| compound | symmetry | case | functional | calculated smallest direct gap [eV] | experiment |
|---|---|---|---|---|---|
| Ga3PAs2 | Imm2 | (100) surface, 3.9 Å film | DFT-PBEsol | 1.757 | - |
| GaAlAs2 | - | (11-20) film, about 10 Å thick ({110} on the underlying cubic axes), with Sb for the outermost As | PBEsol+D3 | 0.560 | - |
| AgCl | - | (110)-oriented film, about 10 Å thick | DFT-PBEsol | 0.874 | - |
| ordered Cd₀.₅Hg₀.₅S(112̄0) surface | #156 | 8.3 Å film | HSE06@PBE | 2.238 | - |
| α-quartz GeO₂(0001) surface | - | 9.5 Å film | HSE06@PBE | 5.463 | bulk GeO2 (hexagonal, quartz type, P3121): band gap 6.6 eV |
| BeZnO₂(1 1 0) surface | #122 | 7.5 Å film | DFT-PBEsol | 2.895 | - |
| SrF₂ | - | (111)-oriented film, about 10 Å thick, with H for the outermost F | DFT-HSE06 | 6.001 | - |
| orthorhombic tridymite (SiO₂) | #20 | - | PBE0@PBE | 8.155 | SiO2 (P42/mnm): optical gap 8.75 eV (single crystal, 290 K, optical absorption threshold) |